Ba2ZnBi2 (Ibam) by r²SCAN+rVV10 → mean atomic volume 37 Å3/atom [measured: volume = 36.96 Å³/atom (200 K, diffraction)]
NaCl-type YTe by DFT-r2SCAN → calculated band gap Eg 0.0 eV [measured: band gap = 0 eV (a metal, no gap)]
(1 0 0)-oriented NaCl-type PaN surface by DFT-PBE → surface energy γ 1.7 J/m2
HfPd3 (Pm-3m) by DFT-r2SCAN → E_form -0.9 eV atom⁻¹ [measured: HfPd3 (P63/mmc): formation enthalpy = -354 kJ/mol]
(1 1 0)-oriented RhPdCuSn surface (F-43m) by PET-MAD → MLIP molecular adsorption energy of CH4 (MLIP-relaxed structures) -0.07 eV, E_ads(dissociated CH4, adjacent fragments, MLIP//MLIP) 0.31 eV
(0 1 0)-oriented BaCu surface (Cmcm) by DFT-r2SCAN → workfunction 2.4 eV [measured: BaCu (P63/mmc): work function = 2.5 eV]
ZrTi2Ga (Amm2) by DFT-r2SCAN (remark: the magnetic order is undecided) → largest atomic magnetic moment 0.99 μB, μ_0M_s 0.11 T, unsigned degree of spin polarisation at EF 2 %
Nd2MgTiO6 (R-3) by DFT-r2SCAN → mass density 6.42 g/cm^3, energy relative to competing phases 23 meV atom⁻¹
NiRh3As2 (P-4m2), (111) surface by RPBE → RPBE adsorption energy of H -0.60 eV, CH3 adsorption energy using the revised PBE functional of Hammer, Hansen and Nørskov 0.71 eV, E_ads(H) − E_ads(CH3) (RPBE) -1.32 eV
CsCl-type LaIn, species: O2 by DFT-r2SCAN → exothermicity of the O2 uptake reaction 11.66 eV per molecule, first-step O2 uptake by mass 3.8 %
Cs2BiF5 (P-1) by DFT-r2SCAN → hole self-trapping energy 1.79 eV, STH level depth 3.71 eV
Al2O3: α-Al2O3 with 3 H added, in charge state +1, structure 707ae8 by DFT-r2SCAN → energy referenced to the starting point -2.90 eV